Computed values

| compound | symmetry | system | theory | remark | result | measured |
|---|---|---|---|---|---|---|
| Bi2O2Se | I4/mmm | neutral Bi vacancy | r2SCAN meta-GGA | - | change in total supercell magnetisation on introducing a vacancy 0.00 Bohr magnetons | - |
| SiO2 | C2/m, no. 12 | - | r2SCAN+rVV10 | - | calculated minimum vertical gap between the valence and conduction bands 6.12 eV | SiO2 (P42/mnm): optical gap 8.75 eV (single crystal, 290 K, optical absorption threshold) |
| NaAcTeSe(10-17) | R3m, no. 160 | - | r2SCAN+rVV10 | - | E_surf 0.48 J/m^2 | - |
| Lu2YScC3 | P2221 | - | r2SCAN+rVV10 | - | calculated E_g 0.69 eV | - |
| MoAs2S | P-1 | - | r2SCAN meta-GGA | - | enthalpy of formation -0.45 eV/atom | - |
| Hg7Zn8MnSe8S8(11-23) | R3m, no. 160 | - | r2SCAN+rVV10 | may be polar | E_surf 0.62 J/m^2 | - |
| Ca4Y6ZnGe6 | P-31m, no. 162 | - | r2SCAN meta-GGA | - | V/N 25.1 A^3/atom | - |
| ThNi2Ir3(21-31) | P6/mmm, no. 191 | treated as non-magnetic | r2SCAN meta-GGA | - | workfunction 4.40 eV | - |
| Y2AlC | P63/mmc | (20-21) surface | r2SCAN meta-GGA | perhaps lowered by a distortion | E_surf 0.77 J/m^2 | - |
| CaPd4Al(100) | Cmmm, no. 65 | - | r2SCAN meta-GGA | - | E_surf 1.36 J/m^2 | - |
| CuAl3PN5 | P-421m | (103) surface | r2SCAN meta-GGA | - | E_surf 2.39 J/m^2 | - |
| Co3SnBi | Pnma | - | r2SCAN+rVV10 | - | enthalpy of formation 0.26 eV/atom | - |
| Li2HfGeO5 | P4/nmm | - | r2SCAN+rVV10 | - | compression modulus 134 GPa | - |
| MoOsC | Pnnm, no. 58 | face: (1 0 0) | r2SCAN, with faces that a learned potential relaxed and DFT didn't | - | nanoparticle formation energy ΔE_f at a size of 5 nm, using slab models relaxed only with a machine-learned interatomic potential 0.368 eV/atom | - |
| Ta3Hg2C2 | R-3m, no. 166 | - | r2SCAN meta-GGA | - | V/N 15.1 A^3/atom | - |
| Ti3Co2BeO | Fd-3m, no. 227 | - | r2SCAN meta-GGA | the magnetic order is undecided | magnetic moment 0.00 μB/atom | - |
| NH4TlGe2Cl6 | Pc, no. 7 | face: (0 1 0), atoms: as cut | a search for surface states (r2SCAN+rVV10) | - | calculated part of the energy gap E_g taken up by surface states 0.32 eV; calculated extent of occupied surface states into the band gap 0.00 eV; calculated in-gap extent of unoccupied surface states below the bulk CBM 0.32 eV | - |
| Mn2Ir3Ga | P4/mmm, no. 123 | - | r2SCAN meta-GGA | - | ρ 15.03 g/cc; cohesive energy 5.54 eV/atom; N(E_F) 0.53 per eV per atom | - |
| YbAl26B54 | P6/mmm | - | r2SCAN meta-GGA | - | magnetic moment 0.00 μB/atom | - |
| Nb2WO8 | Pmmn | - | r2SCAN+rVV10 | - | calculated E_g 2.13 eV | - |
| Zn2PbSi6As8 | P4_332, no. 212 | - | r2SCAN meta-GGA | - | enthalpy of formation -0.17 eV/atom | - |
| IrAlSi | Pbca | - | r2SCAN meta-GGA | - | ρ 9.18 g/cc; cohesive energy 5.94 eV/atom | - |
| SrLaAlHfO6 | R3, no. 146 | Ag in an interstitial position | the study of a defect (r2SCAN, against HSE06's band edges) | - | defect formation energy for a midgap Fermi level, minimized over the allowed atomic chemical potentials 6.24 eV; formation energy of interstitial Ag at mid-gap, referenced to elemental Ag 6.24 eV | - |
| HfSn3O8 | Cmmm | - | the study of doping limits (r2SCAN, against HSE06's band edges) | - | p-type doping limit relative to the valence band maximum 0.64 eV | - |